DFT results

compound	space group	case	method	remark	result	expt.
LiGaSe2	P3m1	-	PBEsol	-	heat of formation -0.78 eV/atom	-
Fe2Zn2Ge	P-3m1	-	HSEsol	-	theoretical bandgap energy 0.00 eV	-
Ba2SrMgO	P4/mmm	-	HSE06	-	theoretical bandgap energy 0.00 eV	-
A15 V3Au	Pm-3n	-1.6% biaxial strain in the (110) plane	PBEsol	-	mean atomic volume 13.7 A^3/atom	unstrained V3Au (Pm-3m): volume = 15.57 Å³/atom (diffraction)
TiSTe	P-6m2	-	HSE06+D3(BJ)	-	DOS within ~0.2 eV of EF 0.449 states/eV per atom; largest on-site spin moment 0.052 μB	-
Cd2V2O7	C2/m	-	G0W0+BSE	-	lowest direct exciton binding energy 1.349 eV; optical gap (lowest bright exciton) 3.233 eV; refractive index n at 589 nm with electron-hole interaction 2.124	-
Rh2CuGa	Fm-3m	-	HSEsol	-	DOS within ~0.2 eV of EF 0.467 states/eV per atom; mean Fermi speed 7.275 10⁵ m/s	-
CdPb2S3	Immm	+1.6% biaxial strain in the (001) plane, other dimensions held	r2SCAN	-	theoretical minimum direct band gap 1.564 eV	-
Mg2Sn2P3As	C2	+0.75% biaxial strain in the (001) plane	PBEsol+D3(BJ)	-	mean atomic volume 25.0 A^3/atom	-
BaVN3	Cmcm	at 4 GPa	r2SCAN	-	mean atomic volume 15.0 A^3/atom	-
Ca2OTe	P4/nmm	-	HSE06	-	theoretical minimum direct band gap 2.785 eV	-
MgCd4Hg3S8	P3m1	-	r2SCAN	-	mean atomic volume 25.3 A^3/atom	-
V2MoRu	Fm-3m	-	rSCAN	doubtful	mean Fermi speed 2.855 10⁵ m/s	-
W2V2Si3Ge	Pm	-	r2SCAN	-	dimensionless electron–phonon coupling λel-ph 0.432; electron mean free path at 300 K 4.889 nm	-
BaSrGe4P4	P2/m	-	SCAN+rVV10	-	heat of formation -0.44 eV/atom	-
A15 Nb3Si	Pm-3n	+1% uniaxial strain along [110]	TPSS	-	mean atomic volume 16.8 A^3/atom	unstrained Nb3Si (Pm-3m): volume = 18.79 Å³/atom (diffraction)
Ta3Al5	Cmmm	-	r2SCAN	-	intrinsic resistivity at 300 K 21.1 μΩ·cm	-
GaAl3N4	P-4m2	-	PBEsol+D3(BJ)	-	theoretical minimum direct band gap 3.275 eV	Al0.75Ga0.25N (alloy, wurtzite, P63mc): band gap = 5.25 eV (film, 300 K, deep-UV photoluminescence)
Ca4AsS2Cl	I4/mmm	-	DD-r2SCANH	-	theoretical minimum direct band gap 2.724 eV	-
CaPdNiP2	I-4m2	+3.6% uniaxial strain along [001]	PBEsol	-	mean atomic volume 15.3 A^3/atom	-
MgLa2SiO6	R-3	on the lattice of MgY2SiO6	HSE06	-	theoretical minimum direct band gap 5.378 eV	-
Ru3Pt2Ni	P4/mmm	+1.5% biaxial strain in the (100) plane	r2SCAN	-	c-axis length 11.47 Å; density ρ 15.05 g cm⁻³; mean nearest-neighbor separation 2.608 Å; d_min(Pt–first shell) 2.655 Å; longest Pt bond length in the first coordination shell 2.776 Å; ε⊥ (normal to the (100) plane) -1.160 %	-
V2In	I4/mmm	-	LDA	-	DOS within ~0.2 eV of EF 0.688 states/eV per atom; mean Fermi speed 3.520 10⁵ m/s	-
K2NaN9	C2/m	-	r2SCAN	-	hole conductivity effective mass (directional harmonic mean) 2.462 mₑ; highest phonon frequency at q = 0 for the cell used in the calculation 2158 cm^-1; mixing energy relative to KN3 and NaN3 in the R-3m structure 5.524 meV atom⁻¹	-
Sc4SbTe4	C2/m	-	TPSS	-	DOS within ~0.2 eV of EF 0.347 states/eV per atom	-
La2Ni2SiP	P-6m2	-	HSE06	-	mean atomic volume 19.8 A^3/atom	-
Al2Ga2AsSb3	Pmm2	-	PET-MAD-S 1.6 (machine-learned potential)	-	longitudinal sound speed in the polycrystalline material 4.456 km/s; transverse sound velocity vt of the polycrystalline aggregate 2.542 km/s; Debye temperature from elastic wave velocities 278.6 K	-
CrAu5	Cmmm	-2.25% biaxial strain in the (001) plane, other dimensions held	r2SCAN	-	DOS within ~0.4 eV of EF 0.305 states/eV per atom; highest phonon frequency at q = 0 for the cell used in the calculation 203.9 cm^-1; largest on-site spin moment 3.900 μB	-
Ag2Cu3In	P-62m	-	r2SCAN	-	DOS within ~0.2 eV of EF 0.289 states/eV per atom; isotropically averaged Drude plasma energy 7.795 eV; Drude plasma frequency for light polarized in the basal plane 7.147 eV; c-axis Drude plasma frequency 8.950 eV; bulk resistivity × MFP, directional mean 9.550 10⁻¹⁶ Ω m²; ρ0λ within the basal plane 11.05 10⁻¹⁶ Ω m²	-
CsPbBr3	Cmcm	+2.4% biaxial strain in the (010) plane	PBEsol	without LO-TO splitting	top zone-centre optical mode 137 cm^-1	-
TaNbAs2O10	Amm2	-	PBEsol	without LO-TO splitting	top zone-centre optical mode 984 cm^-1	-
AlSeH	P1	-	MACE-MPA-0+D3(BJ) (machine-learned potential)	-	lowest ω_opt(Γ) (< 0 if imaginary) 53.34 cm^-1	-